Simulation summary

[vdW-DF-cx] Mo₂TiSiN₂ (P4mm, #99): density of states within about 0.2 eV of the Fermi level = 0.891 states/eV per atom
[r2SCAN] Cu₇Ni₃ (C2/m, #12), biaxially strained by +3% in the (010) plane, cell otherwise fixed: density of states within about 0.2 eV of the Fermi level = 0.610 states/eV per atom, energy relative to the unstrained cell = 21.37 meV/atom, mean in-plane stress, positive in tension = 9.798 GPa
[MS0] Ir₃Co₄Ru (Pmmm, #47): density of states within about 0.2 eV of the Fermi level = 0.958 states/eV per atom, spin polarisation near the Fermi level = 1.29 %, largest spin moment on one atom = 1.322 μB
[LDA] Al₄InIr₅ (P4/mmm, #123): volume = 13.8 Å³/atom
[r2SCAN] FeCuSi (Cmcm), at 16 GPa: net moment = 0.00 μB/atom
[SevenNet-l3i5 (machine-learned potential)] InIrMn₂ (F4̄3m, #216) (remark: without LO-TO splitting): top optical phonon = 217 cm-1
[PBEsol] InScY₂Na₄S₈ (C2/m, #12): onset of strong absorption (10 per μm) = 2.560 eV, reflectance at 589 nm = 24.33 %, refractive index at 589 nm = 2.945, extinction coefficient at 589 nm = 0.079, refractive index at 193 nm = 2.008, extinction coefficient at 193 nm = 1.834
[MS1] ZnAl2Se4 (R-3m): theoretical smallest direct gap = 1.623 eV; vs experiment: ZnAl2Se4 (I-4): band gap 3.52 eV (13 K, optical energy gap)
[PBEsol] PbBa₄O₅ (I4, #79), at the lattice parameters of Sr₄PbO₅: mean distance to the nearest neighbour = 2.455 Å, mean distance from the Ba site to its 6 nearest neighbours = 2.595 Å
[HSE06] calcium titanium oxide (P4mm, #99): theoretical band gap = 3.82 eV; vs experiment: CaTiO3 (Pnma): band gap 3.4 eV (single crystal)
[PBEsol] ScNbN2 (P-3m1): density of states within about 0.4 eV of the Fermi level = 0.196 states/eV per atom, energy relative to the P63/mmc order = 178.3 meV/atom
[PET-MAD-S 1.6 (machine-learned potential)] Na₂I₃BrF₂ (I4mm, #107) (remark: without LO-TO splitting): top optical phonon = 245 cm-1
[r2SCAN] LaPd (Cmcm): density of states within about 0.2 eV of the Fermi level = 0.744 states/eV per atom, mean Fermi velocity = 4.934 10⁵ m/s
[SOGGA] Zn₂Hg₄S₃Te₃ (P3m1, #156), under 6 GPa: volume = 25.0 Å³/atom
[SevenNet-0 (machine-learned potential)] In₂Ca₃O₅Se (P4/mmm, #123): lowest optical phonon at the zone centre (negative if imaginary) = -184.4 cm⁻¹
[r2SCAN] TaLu₂YO₇ (Cmcm, #63), +2.25% isotropic strain within the (001) plane: mean electron mass = 1.15 m_e
[PET-OMat-S (machine-learned potential)] HgCd₂BeS₄ (I4̄2m, #121): volume = 22.7 Å³/atom
[MACE-MPA-0 (machine-learned potential)] Al₃Co₂W₃ (P6̄2m, #189), -2.4% isotropic strain within the (112̄0) plane: energy relative to the unstrained cell = 9.662 meV/atom, mean in-plane stress, positive in tension = -4.176 GPa
[r2SCAN] gallium orthovanadate (P2/c, #13), at the lattice parameters of GaTaO₄: onset of strong absorption (10 per μm) = 2.242 eV, reflectance at 589 nm = 31.11 %, refractive index at 589 nm = 3.499, extinction coefficient at 589 nm = 0.275, refractive index at 193 nm = 2.025, extinction coefficient at 193 nm = 1.633
[optPBE-vdW] RuTiBaO₆ (P3̄1c, #163) (remark: doubtful: it includes the strain energy of another functional's geometry): energy of formation = -2.31 eV/atom
[GFN1-xTB (tight binding)] PtSnTi₂S₈ (P2/m, #10) (remark: doubtful: it relaxed to a cell whose proportions differ from the given one's by over 8%): density of states within about 0.4 eV of the Fermi level = 0.582 states/eV per atom
[WC] GaInS₃ (P6₁, #169), uniaxial [0001] strain of -1.5%: mean electron mass = 0.22 m_e
[vdW-DF3-opt2] ThSi2-type yttrium disilicide (I4₁/amd, #141): density of states within about 0.2 eV of the Fermi level = 0.377 states/eV per atom
[r2SCAN] ScTaC2 (Pmmn), -3% uniaxial strain along [100]: lattice constant a = 3.107 Å, lattice constant b = 4.547 Å, lattice constant c = 6.527 Å, density = 9.001 g/cm³, mean distance to the nearest neighbour = 2.208 Å, shortest distance from Sc to its first shell of neighbours = 2.277 Å